compound & space group & theory & cell volume per atom [Å^3/atom] & measured \\
\hline
hexagonal Sc3In & P63/mmc & vdW-DF2 & 24.1 & volume = 23.13 Å³/atom (diffraction) \\
orthorhombic HoAu3 & Pmmn & HSE06+D3 & 18.5 & volume = 19.13 Å³/atom (diffraction) \\